First-principles data

[r2SCAN+rVV10] triclinic ordered Sn2Ge0.5Si0.5Se1.5S2.5 in P1: calculated band gap = 1.59 eV
[hybrid DFT (HSE06)] Sm2Hg2W3O12(SO4) in P1 (remark: 4f levels left out): calculated band gap = 3.92 eV
[hybrid DFT (HSE06)] orthorhombic PbS in Cmcm: calculated band gap = 1.61 eV [experiment: PbS (Fm-3m): band gap 0.41 eV (powder, diffuse reflectance)]
[DD-RSH-CAM with spin-orbit coupling] orthorhombic ordered Ge0.5Si0.5O2 in Cmmm: calculated band gap = 6.94 eV
[TASK] hexagonal BaCdOS in P63mc: calculated band gap = 3.37 eV
[r2SCAN+rVV10] orthorhombic Zn2InPS2 in Pca21: calculated band gap = 1.98 eV
[G0W0 with spin-orbit coupling] rhombohedral Na2Li2BaBi2 in R-3m: calculated band gap = 0.78 eV
[G0W0 with spin-orbit coupling] orthorhombic GeSi2O6 in P212121: calculated band gap = 8.32 eV
[an optimally tuned hybrid with spin-orbit coupling] monoclinic CsGaTe2 in C2/c: calculated band gap = 2.52 eV
[hybrid DFT (HSE06)] triclinic InNbI3 in P-1: calculated band gap = 0.75 eV
[hybrid DFT (HSE06)] tetragonal Mg3GaAlTe4 in I-4m2: calculated band gap = 0.66 eV
[hybrid DFT (HSE06)] α-MgCl2: calculated band gap = 6.97 eV [experiment: band gap 9.2 eV]
[hybrid DFT (HSE06)] orthorhombic CuAlCr2Rh2S8 in Imm2: calculated band gap = 1.69 eV
[DD-RSH-CAM with spin-orbit coupling] hexagonal NbOF in P63mc: calculated band gap = 2.01 eV
[hybrid DFT (HSE06)] orthorhombic Ag2MgSiTe4 in Pmn21: calculated band gap = 1.52 eV
[DFT (r2SCAN)] Mn2FeSi in F-43m: calculated band gap = 0.00 eV
[hybrid DFT (HSE06)] trigonal Ga2SnSe3 in P3m1: calculated band gap = 1.48 eV
[hybrid DFT (HSE06)] trigonal SrMgZnN2 in P3m1: calculated band gap = 2.10 eV
[hybrid DFT (HSE06)] orthorhombic Be4Si3S10 in C222: calculated band gap = 3.70 eV
[DD-RSH-CAM with spin-orbit coupling] rhombohedral ordered GaTe0.5Se0.5 in R3m: calculated band gap = 1.42 eV [experiment: GaTe0.5Se0.5 (alloy, monoclinic, C2/m): band gap 1.8 eV (nanostructure, photoluminescence)]
[hybrid DFT (HSE06)] TaSbO4 in Cc: calculated band gap = 3.69 eV [experiment: TaSbO4 (phase not stated): band gap 3.7 eV (powder)]
[DFT (r2SCAN)] orthorhombic Sr2NiO3 in Immm: calculated band gap = 0.34 eV
[hybrid DFT (HSE06)] trigonal KLi2Ba4Fe2H15 in P-3m1: calculated band gap = 3.28 eV
[r2SCANh] SiSe in C2/m: calculated band gap = 0.44 eV
[r2SCAN+rVV10] tetragonal Hf2RhIrBi2 in P-4m2: calculated band gap = 0.29 eV
[HSE06 with spin-orbit coupling] HgMo3Se6 in P-6m2: calculated band gap = 0.68 eV
[hybrid DFT (HSE06)] monoclinic Sc3TaO7 in Cm: calculated band gap = 5.24 eV
[r2SCANh] rhombohedral NaLaFe6Pt2Sb24 in R-3: calculated band gap = 0.85 eV
[DFT (PBEsol)] Hf3ZrTa4Nb8 in Pm-3m: calculated band gap = 0.00 eV
[hybrid DFT (HSE06)] rhombohedral RbB2AsO6 in R-3: calculated band gap = 5.54 eV
[hybrid DFT (HSE06)] orthorhombic MgBe2O3 in Pnma: calculated band gap = 7.25 eV
[hybrid DFT (HSE06)] rhombohedral Mo8BS16Br3 in R32: calculated band gap = 1.65 eV